Calculated properties

Compound	Space group	Method	Result	experiment
Ge2 Na2 S6 Zn1	Cc	r2SCAN+D4	lattice constant a 7.227 Å; lattice constant b 12.322 Å; lattice constant c 11.455 Å; cell angle β 100.10 degrees	-
pyrochlore Nd$_{2}$Zr$_{2}$O$_{7}$	-	optB86b-vdW	longitudinal speed of sound 6.77 km/s; transverse speed of sound 3.77 km/s; Debye temperature 520 K	Debye temperature = 514 K (pyrochlore, powder, calorimetric, heat capacity)
spinel Co$_{3}$S$_{4}$	-	rev-vdW-DF2	formation energy -0.5 eV/atom	formation enthalpy = -0.53152 eV/atom (298 K)
cubic Laves phase GdRh$_{2}$	-	DFT (LDA)	formation energy -0.7 eV/atom	formation enthalpy = -196 kJ/mol, or -0.678 eV per atom (give or take 0.017, by direct synthesis calorimetry)
Bi1 Cu3 S3	P2$_{1}$2$_{1}$2$_{1}$	BLYP	lattice constant a 7.010 Å; lattice constant b 8.607 Å; lattice constant c 10.475 Å	a = 6.716, b = 7.723, c = 10.395 Å (diffraction, on the paper's own axes)
EuO	Fm-3m	r2SCAN0	isotropic shear modulus 63.7 GPa; isotropic Young's modulus 158 GPa; isotropic Poisson's ratio 0.238; elastic constant C11 204 GPa; elastic constant C12 48.8 GPa; elastic constant C13 48.8 GPa	C11 = 192 GPa (single crystal, 78 K, ultrasonic velocities), C12 = 42 GPa (ultrasonic velocity)
Ni3Ti-type TiPd$_{3}$	-	DFT (r2SCAN)	lattice constant a 5.520 Å; lattice constant c 9.020 Å	a = 5.48, c = 8.96 Å (D0_24)
Ge1 Li2 Pb1 S4	I$\bar{4}$2m	DFT-PBE	lattice constant a 6.540 Å; lattice constant c 7.989 Å	a = 6.522, c = 7.76 Å
L10 FePt	-	BLYP	lattice constant a 2.780 Å; lattice constant c 3.826 Å	a = 2.722, c = 3.7 Å
CoTiO3	R-3	BLYP	electronic permittivity 12.9	electronic permittivity = 4.08 (ilmenite, single crystal, along c, 300 K, far-infrared reflectivity fit)
Cu1 Rb1 Se3 Zr1	Cmcm	revPBE+D3	volume 24 Å³/atom	-
Co2Al5	P63/mmc	RPBE	volume 14 Å³/atom	volume = 13.67 Å³/atom (diffraction)
green phase BaY$_{2}$CuO$_{5}$	-	r2SCAN0	formation energy -3.1 eV/atom	formation enthalpy = -2656 kJ/mol (orthorhombic Pnma, 298 K, dissolution calorimetry)
calcite-type FeBO$_{3}$	R$\bar{3}$c	BLYP	highest phonon at Γ with LO-TO splitting 1220 cm⁻¹	-
Eu1 Ge1 Li2 S4	I$\bar{4}$2m	vdW-DF2	lattice constant a 6.619 Å; lattice constant c 8.089 Å	a = 6.545, c = 7.696 Å (tetragonal, 173 K)
rhombohedral LaAlO$_{3}$	-	revPBE+D3	formation energy -3.3 eV/atom	formation enthalpy = -1801.6 kJ/mol, or -3.7345 eV/atom (perovskite, 298 K)